Simulation summary

Crystal	Symmetry	Case	Theory	Volume [Å³/atom]	measured
trigonal ordered Mg0.5Cd0.5Te	P3m1, #156	-	vdW-DF-C09	34.3	-
PtCuAl	P3m1	-	PBEsol	13.9	-
low cristobalite (silicon dioxide)	-	-	PBE+D3(BJ)	13.8	volume 14.40 Å³/atom (338 K, diffraction)
rhombohedral ordered Ti0.5Zr0.5O2	R-3m, #166	-	PBEsol	10.0	-
hexagonal zinc sulphide	-	-	PBEsol	19.7	volume 19.81 Å³/atom (diffraction)
tetragonal Ge2HfSnO6	I4mm, #107	at p = 6 GPa	PBEsol	12.8	-
tetragonal ZrHfSr2O6	I4/m, #87	+0.8% (001) biaxial strain	PBEsol	13.8	-
TiTaSiGe	Pmmm	+2% biaxial strain in the (001) plane	r2SCAN	16.1	-
TaTiN	P4/nmm	+0.5% biaxial strain in the (100) plane	PBE	12.8	-
3C-silicon carbide	-	-	SevenNet-0 (machine-learned potential)	10.5	volume 10.35 Å³/atom (diffraction)
PtPdNi4	R-3m	-	PBE	13.5	-
monoclinic Sn4Cu3Au	P2/m, #10	-1.5% [100] uniaxial strain	PBEsol	19.3	-
rhombohedral ordered Al1.5Ga0.5S3	R3, #146	+1.5% [0001] uniaxial strain	WC	17.8	-
chlorargyrite (silver(I) chloride)	-	-3% (110) biaxial strain	GFN1-xTB (tight binding)	21.4	unstrained AgCl (Fm-3m): volume 21.33 Å³/atom (diffraction)
K3Rb3Bi2	P-6m2	-	PBEsol	47.2	-
Al4P3As	R3m	-	PET-MAD-S 1.6 (machine-learned potential)	21.1	-